DFT results

DFT-r2SCAN predicts that Ca2Rh (I4/mcm) has a volume per atom of 25.7 A^3/atom.
DFT-r2SCAN gives trigonal Co₃Pt₂NiSi₃ (P3m1) a volume per atom of 13.1 A^3/atom.
MACE-MPA-0 (machine-learned potential) predicts that cubic MgZrIrIn (F4̄3m) has a volume per atom of 18.2 A^3/atom.
DFT-PBEsol predicts that orthorhombic ordered PbS₀.₅Se₀.₅ (Pmn2₁) has a volume per atom of 27.0 A^3/atom.
vdW-DF2 gives tetragonal MgMnNi₂N (P4/mmm) a volume per atom of 12.1 A^3/atom.
DFT-r2SCAN gives monoclinic Al₅GaN₂P₃As (Cm) a volume per atom of 16.9 A^3/atom.
Experimentally, Cr3Ir (Pm-3n) has a volume of 12.71 Å³/atom (diffraction). MACE-MPA-0 (machine-learned potential) gives orthorhombic Cr₃Ir (Immm) a volume per atom of 12.5 A^3/atom.
DFT-r2SCAN predicts that monoclinic Sc₃SbTe₂ (C2/c) has a volume per atom of 25.6 A^3/atom.
DFT-PBEsol gives orthorhombic Mn₅FeC₂ (Pmn2₁) a volume per atom of 8.8 A^3/atom.
DFT-r2SCAN gives tetragonal MnPd₄Ni₄ (I4/mmm) a volume per atom of 13.0 A^3/atom.
Experimentally, BaBiO3 (C2/m) has a volume of 16.35 Å³/atom (diffraction). DFT-PBEsol predicts that monoclinic barium bismuth oxide (C2/m) has a volume per atom of 16.4 A^3/atom.
optB86b-vdW gives Ru2Pd2SbAs (P-4m2) a volume per atom of 17.3 A^3/atom.
DFT-PBEsol gives yavapaiite-type BaHfP₂O₈ a volume per atom of 14.7 A^3/atom.
Measurements on WO3 (P6/mmm) find a volume of 14.99 Å³/atom (diffraction). DFT-r2SCAN predicts that hexagonal tungstic oxide (P6/mmm) has a volume per atom of 15.1 A^3/atom.
DFT-PBEsol gives SrMg3ZnO5 (Cm) a volume per atom of 11.2 A^3/atom.
DFT-PBEsol gives monoclinic Ag₂In₂SSe₃ (C2) a volume per atom of 26.3 A^3/atom.
DFT-PBEsol predicts that monoclinic Pd₃AgTe (P2₁/m) has a volume per atom of 16.5 A^3/atom.
PET-OMAD-S (machine-learned potential) gives cubic ordered Mg₁.₇₅Cd₀.₂₅Si (P4̄3m) a volume per atom of 21.0 A^3/atom.
DFT-r2SCAN predicts that cubic TaSi (P2₁3) has a volume per atom of 15.8 A^3/atom.
DFT-PBEsol predicts that tetragonal Ca₃ZrPd₄ (P4/mmm) has a volume per atom of 20.4 A^3/atom.
PET-OMat-S (machine-learned potential) gives hexagonal Cu₃Al (P6₃/mmc) a volume per atom of 12.4 A^3/atom.
DFT-r2SCAN predicts that rhombohedral BaRh₂In (R3̄m) has a volume per atom of 25.9 A^3/atom.
PET-OMAD-S (machine-learned potential) gives orthorhombic Sr₂Al₃ (Cmcm) a volume per atom of 28.6 A^3/atom.
DFT-HSE06 gives tetragonal Ba₄Pt₄In₂SnPbGe₈ (I4mm) a volume per atom of 23.6 A^3/atom.